rhombohedral SnGe₃O₆ (R3, No. 146), P = 1 GPa by r2SCAN+rVV10 (remark: without LO-TO splitting) => highest optical phonon frequency at Γ 677 1/cm
hexagonal ZnCuP (P6̄2m, No. 189) by DFT (PBEsol) (remark: without LO-TO splitting) => highest optical phonon frequency at Γ 316 1/cm
orthorhombic Sr₂Bi₂O₇ (Imma, No. 74), -2.4% uniaxial strain parallel to [001] by CHGNet 0.3.0 (machine-learned potential) (remark: without LO-TO splitting) => highest optical phonon frequency at Γ 569 1/cm
orthorhombic molybdenum diphosphide (MoP₂) (Cmc2₁, No. 36), -1.5% uniaxial strain parallel to [100] by DFT (PBEsol) (remark: without LO-TO splitting) => highest optical phonon frequency at Γ 529 1/cm
BaCa3Al8 (P3m1) by PET-OMat-S (machine-learned potential) (remark: without LO-TO splitting) => highest optical phonon frequency at Γ 303 1/cm
monoclinic GaAl₃P₃Sb (Cm, No. 8), -2% uniaxial strain parallel to [010] by DFT (PBEsol) (remark: without LO-TO splitting) => highest optical phonon frequency at Γ 423 1/cm
tetragonal In₃BN₂P₂ (P4̄m2, No. 115), (001) plane strained biaxially by -0.75% by r2SCAN meta-GGA (remark: without LO-TO splitting) => highest optical phonon frequency at Γ 650 1/cm
zinc-blende cadmium monosulfide by DFT (PBEsol) (remark: without LO-TO splitting) => highest optical phonon frequency at Γ 232 1/cm [experiment: CdS (F-43m): highest zone-centre phonon 246 cm⁻¹ (film, 4.1 nm, 100 K, in situ resonant Raman)]
Zr2PtS4Se2 (P3m1) by r2SCAN+D3(BJ) (remark: without LO-TO splitting) => highest optical phonon frequency at Γ 347 1/cm
tetragonal MgAg₂SnS₄ (P4̄2m, No. 111), (001) plane strained biaxially by -3% by DFT (PBEsol) (remark: without LO-TO splitting) => highest optical phonon frequency at Γ 367 1/cm
Sr2BaPbS4 (P2/m) by r2SCAN meta-GGA (remark: without LO-TO splitting) => highest optical phonon frequency at Γ 252 1/cm
triclinic MgIn₂SeS₂Te (P1, No. 1) by SevenNet-0 (machine-learned potential) (remark: without LO-TO splitting) => highest optical phonon frequency at Γ 287 1/cm
tetragonal NaGaS₂ (I4̄2d, No. 122) by DFT (PBEsol) (remark: without LO-TO splitting) => highest optical phonon frequency at Γ 371 1/cm
rhombohedral Hg₂Zn₃S₂Te₃ (R3m, No. 160), (101̄0) plane strained biaxially by -1% by r2SCAN meta-GGA (remark: without LO-TO splitting) => highest optical phonon frequency at Γ 322 1/cm
rhombohedral Ta₂PtCu₃ (R3̄m, No. 166) by DFT (PBEsol) (remark: without LO-TO splitting) => highest optical phonon frequency at Γ 354 1/cm
trigonal Ba₂Au (P3̄m1, No. 164) by DFT (PBEsol) (remark: without LO-TO splitting) => highest optical phonon frequency at Γ 90 1/cm
B2 TiRu by PET-OMAD-S (machine-learned potential) (remark: without LO-TO splitting) => highest optical phonon frequency at Γ 216 1/cm
In3GaAlN5 (Cm) by PET-OMat-S+D3(BJ) (machine-learned potential) (remark: without LO-TO splitting) => highest optical phonon frequency at Γ 688 1/cm
hexagonal LuPtP (P6̄m2, No. 187), using the YPtP cell parameters by PET-OMAD-S (machine-learned potential) (remark: without LO-TO splitting) => highest optical phonon frequency at Γ 320 1/cm
orthorhombic aluminium tetraoxycarbide (Al₄CO₄) (Cmc2₁, No. 36), (001) plane strained biaxially by +1% by r2SCAN meta-GGA (remark: without LO-TO splitting) => highest optical phonon frequency at Γ 907 1/cm
tetragonal TlGe₂Sb (I4̄2d, No. 122) by r2SCAN meta-GGA (remark: without LO-TO splitting) => highest optical phonon frequency at Γ 204 1/cm
cubic ZrCu₂Ga (Fm3̄m, No. 225), -2.25% uniaxial strain parallel to [111] by DFT (PBEsol) (remark: without LO-TO splitting) => highest optical phonon frequency at Γ 223 1/cm
monoclinic CaMgYWO₆ (Cm, No. 8) by SevenNet-0 (machine-learned potential) (remark: without LO-TO splitting) => highest optical phonon frequency at Γ 759 1/cm
tetragonal caesium tin chloride (CsSnCl₃) (I4/mcm, No. 140), using the CsSnBr₃ cell parameters by HSE06 hybrid DFT (remark: without LO-TO splitting) => highest optical phonon frequency at Γ 201 1/cm